First-principles data

crystal & space group & system & method & remark & result & expt. \\
\hline
TaTiSiGe & Pmmm, no. 47 & ε$_{biax}$ = +0.75% in the (001) plane & GGA-PBEsol & - & density of states N(E) averaged over approximately E$_{F}$ ± 0.2 eV 0.482 states/eV per atom; strain energy per atom 1.076 meV/atom; direction-averaged in-plane stress σ$_{ip}$ (positive for tension) 1.473 GPa & - \\
ZrSSe & - & 2D sheet, strained +1% along both in-plane axes & HSE06@PBE & doubtful & electron affinity 4.68 eV & - \\
ordered Zr$_{0.2}$Ti$_{0.8}$N & R$\bar{3}$m, no. 166 & ε$_{biax}$ = -0.8% in the (0001) plane & LDA & - & a 2.979 Å; c 37.06 Å; ρ$_{calc}$ 6.170 g/cm³; nearest-neighbor distance averaged over all atoms 2.102 Å; shortest Ti–neighbor distance in the first coordination shell 2.080 Å; longest center-to-vertex distance in the Ti coordination polyhedron 2.101 Å & - \\
Ti$_{2}$SrSi$_{2}$ & P$\bar{3}$m1, no. 164 & - & GGA-PBE & - & cell volume per atom 24.0 Å³ per atom & - \\
ordered InP$_{0.8}$As$_{0.2}$ & I$\bar{4}$m2, no. 119 & - & GGA-PBE & - & cell volume per atom 27.0 Å³ per atom & - \\
BaFCl & P4/nmm, no. 129 & - & optB88-vdW & - & cell volume per atom 23.6 Å³ per atom & volume 23.56 Å³/atom (diffraction) \\
Mg$_{2}$AsI & R3m, no. 160 & ε$_{biax}$ = -3% in the (0001) plane & LDA & without LO-TO splitting & ω$_{max}$(Γ) 371 cm^-1 & - \\
Co10Pd5Ni & Pm & - & EAM (force field) & - & bulk modulus B 174 GPa & - \\